Simulation summary

Compound; Space group; Case; measured; Theory; Volume per atom [Å3/atom]
tetragonal ordered CuAl₀.₅Ga₀.₅Se₂; I4̄; -; -; PBEsol; 21.4
Lu; P63/mmc; -; volume 29.69 Å³/atom (diffraction); r2SCAN; 29.0
rhombohedral ordered Cd₀.₅Zn₀.₅Se₀.₅Te₀.₅; R3m; -; -; LDA; 26.8
trigonal GaBPSb; P3m1; biaxially strained by +1.5% in the (0001) plane; -; MACE-MPA-0+D3(BJ) (machine-learned potential); 19.7
WC-type MoC; -; at 2.5 gigapascals; -; PBEsol; 10.1
ZnAl2Se4; I-4; -; volume 23.58 Å³/atom (diffraction); PBEsol; 23.6
cubic YB₆; Pm3̄m; -; -; PET-OMat-S (machine-learned potential); 9.8
Hf2TiC3; P-3m1; -; -; r2SCAN; 11.7
Hf2Pd; I4/mmm; -0.5% biaxial strain in the (001) plane; unstrained Hf2Pd (I4/mmm): volume 19.48 Å³/atom (diffraction); SevenNet-0 (machine-learned potential); 19.5
GaAl2PAs2; I-4m2; -; -; PET-OMAD-S (machine-learned potential); 22.0
rock salt CaS; Fm3̄m; -1% axial strain in the [001] direction; unstrained CaS (Fm-3m): volume 23.03 Å³/atom (diffraction); PBE+D4; 22.5
CrB-type GaLa; Cmcm; -; -; PBEsol; 26.5
hexagonal ordered W₀.₅Mo₀.₅C; P6̄m2; -; -; r2SCAN; 10.4
epsilon-HfH₂; I4/mmm; biaxially strained by -1.6% in the (001) plane; unstrained HfH2 (I4/mmm): volume 8.79 Å³/atom (diffraction); r2SCAN; 8.5
rhombohedral Sb; R-3m; -; volume 30.14 Å³/atom (diffraction); PBEsol+D3; 29.1
MgZnSe2; P3m1; -0.5% biaxial strain in the (0001) plane; -; LDA; 23.4